First-principles data

HSE gives Cr3C2 in Cmcm (-1.2% uniaxial strain along [010]) an atomic volume of 9 Å³/atom. Measurements on unstrained Cr3C2 (Pnma) find a volume of 9.02 Å³/atom (diffraction).
GGA-PBEsol predicts that ScLuC3N6 in R3 has a median energy of optical transitions of 5.991 eV.
PBEsol+SOC predicts that GaCrCo2O6 in R3 (biaxially strained by -1.6% in the (0001) plane) has a theoretical band-gap energy of 0.3 eV.
GGA-PBEsol gives cubic Laves phase Co2Sc (in the unit cell of UCo2) an average nearest-neighbour interatomic distance of 2.548 angstrom and a mean bond length between the Sc site and its 16 nearest neighbours of 2.857 angstrom.
rev-vdW-DF2 predicts that GeGa2Te4 in R-3m has a density of states within about 0.2 eV of the Fermi energy of 0.411 states/eV per atom.
r2SCAN-L gives La2Mg2Sb2N in I4/mmm a density of states within about 0.2 eV of the Fermi energy of 0.352 states/eV per atom.
rMS-RPBEl gives Ni7Co3 in Amm2 (+2% uniaxial deformation along [100]) a density of states within about 0.2 eV of the Fermi energy of 0.890 states/eV per atom, a spin polarization near E_F of -66.94 % and a maximum atom-resolved spin moment of 1.877 μB.
vdW-DF-cx predicts that BAl3P2As2 in Cmm2 has an E_form of -0.3 eV per atom.